First-principles data

evGW@r²SCAN gives monoclinic I2 Se2 Zr1 (C2/m) (+1% isotropic strain within the (001) plane) a calculated bandgap of 2.60 eV.
PBEsol+DMFT predicts that cubic Cu4 Nb1 Pt1 (F-43m) (-1.6% isotropic strain within the (110) plane) has a calculated bandgap of 0.00 eV.
r²SCAN gives tetragonal Bi1 O1 Se1 (I4/mmm) (uniaxial strain ε = +1% along [001]) a calculated bandgap of 0.67 eV.
PBEsol gives trigonal Ga2 Hf1 N2 Ta3 (P3m1) a calculated bandgap of 0.00 eV.
HSE06 predicts that monoclinic Br1 Cl1 H2 K4 (P2/m) (+1.5% isotropic strain within the (001) plane) has a calculated bandgap of 4.60 eV.
LDA gives orthorhombic Al1 Bi1 In1 Sb1 (Pmm2) ((010) plane strained biaxially by -2.4%, remaining dimensions unchanged) a calculated bandgap of 0.00 eV.
evGW@r²SCAN gives wolframite-type gallium orthotantalate (P2/c) (+1.2% isotropic strain within the (001) plane) a calculated bandgap of 5.99 eV. As measured, unstrained GaTaO4 (P2/c) has a band gap of 4.61 eV (powder, diffuse reflectance).
rVV10 gives monoclinic S3 Sb6 Se2 Te4 (Cm) (pressurized to 3 GPa) a calculated bandgap of 0.00 eV.
r²SCAN gives tetragonal As2 Mn3 O2 Sr2 (I-4m2) a calculated bandgap of 0.00 eV.
LAK predicts that B2 VRu has a calculated bandgap of 0.00 eV. Experiment gives it a band gap of 0 eV (CsCl type, a metal, no gap).
HSE06+D3 predicts that monoclinic Cl4 Li1 Sc1 (P2/m) has a calculated bandgap of 4.57 eV.
SOGGA gives trigonal As1 In4 N3 (P3m1) (-3.6% strain along the [0001] axis, no transverse cell relaxation) a calculated bandgap of 0.00 eV.
N12-SX gives rhombohedral indium(II) sulfide (InS) (R-3m) a calculated bandgap of 1.76 eV. Measurements on InS (Pnnm) find a band gap of 1.9 eV (single crystal, 300 K, optical measurements).
HSE06 gives cubic Ru1 Ti2 W1 (Fm-3m) a calculated bandgap of 0.00 eV.
HSE06 predicts that hexagonal Al3 Cu1 Ir2 Zr3 (P-62m) has a calculated bandgap of 0.00 eV.
HSE06 gives tetragonal Cu1 La1 Sr2 (P4mm) (fixed Ca2LaCu cell) a calculated bandgap of 0.00 eV.
PBEsol+DMFT predicts that rhombohedral Mo3 N1 (R-3c) has a calculated bandgap of 0.00 eV.
r²SCAN+D3(BJ) predicts that orthorhombic sulfurous anhydride (SO2) (P212121) (applied [001]–[010] shear of +1.5%) has a calculated bandgap of 2.91 eV.
LDA predicts that IrRuO4 (Cmmm) (1 + 1 superlattice) has a calculated bandgap of 0.00 eV.
HSE06 gives stannite Zn2CuInS4 (I-42m) a calculated bandgap of 2.05 eV.
MN12-SX predicts that rhombohedral Cl6 Cs1 Na2 Rh1 (R-3) (pressurized to 4 GPa) has a calculated bandgap of 4.29 eV.
vdW-DF2 gives tetragonal Ag1 Al1 Sc2 (P4/mmm) a calculated bandgap of 0.00 eV.
HSE06 gives cubic Cd1 F6 Hf1 (Fm-3m) (remark: doubtful: two programs disagree under PBEsol) a calculated bandgap of 8.05 eV.
HSEsol predicts that rhombohedral divanadium trioxide (-2.4% isotropic strain within the (10-10) plane) (remark: doubtful) has a calculated bandgap of 0.84 eV. As measured, unstrained V2O3 (C2/c) has a band gap of 0.6 eV (at an unstated temperature).